Measurements on unstrained BP (F-43m) find a volume of 11.77 Å³/atom (diffraction). According to r2SCAN, wurtzite boron phosphide ([11-20] axis strained uniaxially by -1.6%) has a volume of 11 Å³/atom.
According to PET-MAD-S 1.6+D3(BJ) (machine-learned potential), Rb4ClBr3 (Pm-3m, cubic) has a volume of 39 Å³/atom.